(1 0 5)-oriented tetragonal AgAl₂In₄Li₅Te₁₂ surface in I4̄ by DFT-r2SCAN -> specific surface energy 0.4 J/m2
orthorhombic Ga₂LaO₆Y in Pmc2₁ by DFT-HSE06 -> magnetization M 0.0 μB/atom
tetragonal BaCd₄Mg₂ in I4/mmm by r2SCAN, for the best-conducting or the mean polarisation -> lowest plasmon resonance energy (max-conductivity or avg. polarization) 8.70 eV
rhombohedral ordered CdSe₀.₂₅S₀.₇₅ in R3m by DFT-HSE06 -> calculated band-gap energy 1.7 eV
orthorhombic BCsPtS₃ in Cmcm by HSEsol -> magnetization M 0.0 μB/atom
(0 0 1)-oriented tetragonal Ag₂O₁₂Te₂ThZn₃ surface in I4₁/acd by DFT-r2SCAN -> specific surface energy 1.0 J/m2
(1 0 0)-oriented cubic AgCl₆Ge₂Li surface in Pa3̄ by DFT-r2SCAN -> ionization energy 7.6 eV
braggite (PdPt₃S₄) by DFT-r2SCAN -> G 50 GPa, elastic modulus 136 GPa
rhombohedral O₄Sc₇Y in R3m by DFT-PBEsol -> average volume per atom 16 A^3/atom
monoclinic Hf₅N₅O₂ in C2/m by phonons alone in r2SCAN, at 300 K -> electron mean free path λ at 300 K (r2SCAN) 8.0 nm
GaAlSi2Se2 in P-3m1, (0001) surface by r2SCAN+D4 -> specific surface energy 0.1 J/m2
trigonal Fe₂Ni in P3̄m1 by DFT-r2SCAN -> largest atom-resolved magnetic moment 2.87 Bohr magnetons, saturation magnetisation μ_0M_s 2.17 T, modulus of the electron spin polarization P(E_F) 72 %, energy of the lowest non-ferromagnetic order relative to the ferromagnetic state 151 meV per magnetic atom
Mg4Ni6Ge2AsO16 in C2/m by DFT-r2SCAN -> compression modulus 176 GPa
orthorhombic NaSnTe₃Y in Imm2, temperature: 600, bands: hse06, carriers: holes, doping: 19 by perturbation theory (r2SCAN) -> electronic relative permittivity ε_el provided to AMSET 11.4
NaYB8 in Cmmm, (110) surface by DFT-r2SCAN -> specific surface energy 2.2 J/m2
Sn3Ge in P-4m2 by Meep, on r2SCAN -> image contrast of the mask's dense lines 93.0 %, mask-induced best-focus difference between two pitches 17.1 nm
cubic Br₆Ge₂Mg in Pa3̄ by DFT-HSE06 -> average volume per atom 35 A^3/atom
monoclinic zinc molybdate in C2/m by DFT-r2SCAN -> average volume per atom 13 A^3/atom; vs measured: ZnMoO4 (P-1): volume 14.27 Å³/atom (diffraction)
triclinic Bi₆O₁₂Pb in P1 by DFT-r2SCAN -> average volume per atom 15 A^3/atom
monoclinic Li₃Mn₃Sn₂ in C2/m by DFT-r2SCAN -> average volume per atom 17 A^3/atom
(011̄5)-oriented rhombohedral AgIn₂NaSe₄ surface in R3̄m by DFT-r2SCAN -> specific surface energy 0.3 J/m2
orthorhombic AgNa₂PS₄ in Pmn2₁ by revTPSS -> average volume per atom 22 A^3/atom
hexagonal Nb₃O₆Y in P6₃22 by DFT-HSE06 -> calculated minimum direct energy gap 2.36 eV
rhombohedral Cd₂I₂Te in R3̄m by r2SCAN+D4 -> magnetization M 0.0 μB/atom